half-Heusler MgCuSn, (110) facet, film 6.5 angstroms in thickness by PBEsol -> vacuum work function 4.21 eV
AgCd (space group Pm-3m, #221), (110) facet, film 7.0 angstroms in thickness by PBEsol (remark: doubtful) -> density of states within about 0.2 eV of the Fermi energy 0.369 states/eV per atom
TaV₄Mo (space group F-43m, #216) by r2SCAN -> density of states within about 0.4 eV of the Fermi energy 0.572 states/eV per atom
beta-diplatinum silicide, (10-10) facet, film 5.6 angstroms in thickness by PBEsol -> vacuum work function 5.23 eV [experiment: Pt2Si (I4/mmm): work function = 5.6 eV]
Mg₆SiSnGe (space group Imm2, #44) by PBEsol+D3 -> atomic volume 22.4 A^3/atom
Al5P3As2 (space group Imm2) by PBE (remark: doubtful) -> electron effective mass 0.34 m0
Cd₃In₂GeO₈ (space group Cm, #8) by LDA -> atomic volume 13.1 A^3/atom
NbSiC₂ (space group P6₃mc, #186) by PET-MAD-S 1.6 (machine-learned potential) -> formation energy 0.00 eV per atom
thortveitite (scandium pyrosilicate) by MACE-MPA-0 (machine-learned potential) -> atomic volume 11.9 A^3/atom [experiment: volume = 11.47 Å³/atom (diffraction)]
InGaAlAs₃ (space group P6₃mc, #186), (10-10) facet, film 7.1 angstroms in thickness by PBEsol -> E_vac − E_CBM 4.04 eV
InGaAl2S6 (space group R3) by PBEsol -> bulk elastic modulus 94 GPa
Bi2S3 (space group R-3m), sheet, 1 layer by r2SCAN+rVV10 -> E_vac − E_CBM 5.23 eV
HgSbSe₂S, two-dimensional structure by HSE06@PBE (remark: doubtful) -> E_vac − E_CBM 4.62 eV
ScSbO₄ (space group I-4, #82), F on the O site, doped with 6.25% fluorine by PBE -> calculated maximum gap around the Fermi energy 1.720 eV, calculated electronic gap between occupied and empty levels 0.703 eV
TiNbSi₂ (space group Cmmm, #65), (010) facet, film 6.7 angstroms in thickness by WC -> vacuum work function 3.63 eV
hexagonal Ti₃Sn, (0001) facet, film 4.7 angstroms in thickness by PET-MAD-S 1.6 (machine-learned potential) -> γ_surf 1.66 J m⁻²